First-principles data

InSbSe (space group P-3m1, trigonal) by hybrid DFT (HSE06) -> calculated band gap 0.43 eV
TeSe2 (space group P-3m1, trigonal), no spin by r2SCAN+D4 -> density 5.71 g/cm³
InRuO4 (space group P2/c, monoclinic) by DFT (r2SCAN) -> mean surface energy of the equilibrium shape 1.19 J/m², share of the equilibrium shape on its main form of face 36 %, flatness of the equilibrium shape 1.01, elongation of the equilibrium shape 1.44, sphericity of the equilibrium shape 0.91, formation energy of a 5 nm particle -1.260 eV per atom
HgTl2O (space group R3m) by vdW-DF-cx -> formation energy -0.44 eV/atom
Sr8Y3BiCu8Nb4O32 (space group P1, triclinic) by r2SCAN+U -> largest atomic moment 0.60 μB, magnetisation 0.00 T, lead of parallel spins over the best other order -171 meV per magnetic atom
CuCdAlS3 (space group C222_1, orthorhombic), carriers: holes by HSE06 with spin-orbit coupling where it matters, averaged at 300 K, over all directions -> mean hole mass in HSE06 1.94 mₑ
vanadium antimonate (space group Pbcn, orthorhombic) by G0W0@r2SCAN (with r2SCAN's spin-orbit coupling added) -> calculated least direct gap by G0W0 with spin-orbit coupling 3.63 eV, calculated excess of the least direct gap over the band gap by G0W0 with spin-orbit coupling 0.00 eV
SrSe2S (space group P-42_1m, tetragonal) by r2SCAN+rVV10 -> calculated band gap 1.37 eV
A15 Nb3Te by DFT (PBEsol) -> volume 17.8 Å³/atom
GdZnGa (space group P6_3/mmc, hexagonal) by DFT (r2SCAN) -> largest atomic moment 7.20 μB, magnetisation 1.41 T, size of the spin polarisation at Fermi level 1 %, lead of parallel spins over the best other order 11 meV per magnetic atom
Gd3Pd6Ga2 (space group Im-3m, cubic), (211)-oriented surface by DFT (r2SCAN) -> surface energy 1.41 J/m2
Gd3InN (space group Pm-3m) by DFT (r2SCAN) -> volume 23.2 Å³/atom [lab value: volume = 23.00 Å³/atom (diffraction)]
MoGaGe (space group P3_212, trigonal) by DFT (r2SCAN) -> formation energy -0.14 eV/atom
Magnéli phase V5O9 by r2SCANh -> calculated band gap 0.86 eV [lab value: band gap = 0.2 eV]
SrAgHg (space group Pnma, orthorhombic) by DFT (r2SCAN) -> calculated band gap 0.00 eV
Lu4Hf3O12 (space group P-1) by an optimally tuned hybrid with spin-orbit coupling -> calculated band gap 6.97 eV
CaRh3P2 (space group C2/m, monoclinic), (11-3)-oriented surface by DFT (r2SCAN) -> surface energy 1.34 J/m2
ScNi3Zn9 (space group C2/m) by DFT (r2SCAN) -> formation energy -0.27 eV/atom
PtAg5 (space group P-62m) by DFT (r2SCAN) -> bulk modulus 124 GPa
MnPd2 (space group Pnma, orthorhombic), (010)-oriented surface by DFT (r2SCAN) -> surface energy 1.69 J/m2
Mg2HgCdSe4 (space group Pmn2_1, orthorhombic) by r2SCAN+rVV10 -> density 5.15 g/cm³, energy above competing phases 25 meV/atom, cohesive energy 3.02 eV/atom
boron subarsenide (B6As), (0001)-oriented surface, atoms: as cut by r2SCAN+rVV10 (remark: a learned potential puts a cut that couldn't be used 0.38 J/m² lower) -> semilocal ionisation energy 6.83 eV, semilocal electron affinity 3.98 eV
CuAlTeS (space group I2_12_12_1, orthorhombic), (110)-oriented surface by HSE06, as a correction to r2SCAN+rVV10 -> ionisation energy by HSE06 5.77 eV, electron affinity by HSE06 4.00 eV
sulvanite Cu3NbTe4, gap: HSE06, wavelength: 589, thickness: 500 by an independent-particle absorption spectrum (r2SCAN+rVV10, shifted to HSE06's gap) -> calculated height of the onset of absorption above the band gap 0.57 eV, refractive index at 589 nm 4.12, birefringence at 589 nm 0.000